CdSiN$_2$ (space group R3m, no. 160) by PET-OMAD-S (machine-learned potential) => mean atomic volume 12.1 A^3/atom
magnetite (Fe$_3$O$_4$), biaxially strained by -1.2% in the (001) plane by SevenNet-0 (machine-learned potential) (remark: not the ground state) => mean atomic volume 11.1 A^3/atom; vs experiment: unstrained Fe3O4 (Fd-3m): volume 10.56 Å³/atom (diffraction)